DFT results

Within rigid-ion Morse (force field), Ba3TiO5 (I4/mcm) (+1% biaxial strain in the (110) plane) is found to have a cell volume per atom of 18.2 Å³/atom.
Within MACE-MPA-0 (machine-learned potential), LaYAl2O6 (R32) (+0.5% biaxial strain in the (0001) plane) is found to have a cell volume per atom of 10.9 Å³/atom.
Within GFN1-xTB (tight binding), Mo3CrS4Se4 (P3m1, no. 156) (remark: doubtful: it relaxed to a cell whose proportions differ from the given one's by over 8%) is found to have a cell volume per atom of 18.0 Å³/atom.
When FeS (P-62c) is measured, the volume is 15.11 Å³/atom (diffraction). Within DFT (LDA), iron monosulfide (P63/mmc, no. 194) is found to have a cell volume per atom of 11.5 Å³/atom.
Co2Ag3Cu (P2/m, no. 10) was studied in MACE-MPA-0 (machine-learned potential), where its cell volume per atom equals 15.0 Å³/atom.
NaMg4LaBi4 (P2/m, no. 10) was studied in BLYP+D3, where its cell volume per atom equals 30.5 Å³/atom.
Within DFT (LDA), YGaSn (P-62m, no. 189) is found to have a cell volume per atom of 21.8 Å³/atom.
As measured, unstrained CsGa7 (R-3m) has a volume of 22.97 Å³/atom (diffraction). Within PET-OMat-S (machine-learned potential), CsGa7 (R-3m) (-1% uniaxial strain along [0001]) is found to have a cell volume per atom of 23.8 Å³/atom.
Experiment gives YMg2 (P63/mmc) a volume of 25.65 Å³/atom (diffraction). YMg2 (P63/mmc, no. 194) was studied in MACE-MPA-0 (machine-learned potential), where its cell volume per atom equals 26.4 Å³/atom.
Within GFN1-xTB (tight binding), Pb4SnSe5 (I4/mmm, no. 139) (ε_biax = +1% in the (001) plane) is found to have a cell volume per atom of 25.7 Å³/atom.
LaYLu2O6 (Pm, no. 6) ([100] axis strained uniaxially by +1%) was studied in DFT-PBEsol, where its cell volume per atom equals 13.7 Å³/atom.
Within GFN1-xTB (tight binding), ordered Si0.5Ge0.5 (I-4m2, no. 119) is found to have a cell volume per atom of 23.1 Å³/atom.
Within DFT-PBEsol, HfNb4C2N3 (R3m, no. 160) (8 GPa) is found to have a cell volume per atom of 10.6 Å³/atom.
In experiments on CuCrO2 (R-3m), the volume is 10.91 Å³/atom (diffraction). Within SevenNet-l3i5 (machine-learned potential), copper(I) chromite (C2/m, no. 12) (remark: doubtful) is found to have a cell volume per atom of 11.5 Å³/atom.
AuC6 (P6/mmm) (at 3 GPa) was studied in DFT-PBE (remark: doubtful: it relaxed to a cell whose proportions differ from the given one's by over 8%), where its cell volume per atom equals 12.4 Å³/atom.
Mo6PbSe4S4 (P-1) (+0.5% biaxial strain in the (001) plane) was studied in PET-OMat-S (machine-learned potential), where its cell volume per atom equals 20.8 Å³/atom.